magnesium germanium nitride in P3m1, biaxially strained by +1% in the (0001) plane; PBE0; computed bandgap 2.03 eV; vs expt.: MgGeN2 (Pna21): band gap 4.28 eV (film, optical transmittance)
ScGaN2 in R-3m; HSE06; computed bandgap 2.68 eV
Ba4Zn2AsPBi2 in Cm, (001) biaxial strain, ε∥ = +3%, ε⊥ = 0; PBE+D3(BJ); computed bandgap 0.30 eV
manganese bromide in C2/m; r2SCAN+rVV10; computed bandgap 2.79 eV; vs expt.: MnBr2 (P-3m1): band gap 5.1 eV (film, 2 layers, 1.7 K, scanning tunnelling spectroscopy)
InGa3B4O12 in R32, biaxially strained by -0.8% in the (0001) plane; HSE06@PBE; computed bandgap 4.17 eV
cesium hexafluoroarsenate in R-3; HSE06@PBE; computed bandgap 8.15 eV
CdI2 in R-3m; LDA; computed bandgap 2.19 eV; vs expt.: CdI2 (phase not stated): band gap 3.5 eV
In2TeSe in R3m; r2SCANh; computed bandgap 0.77 eV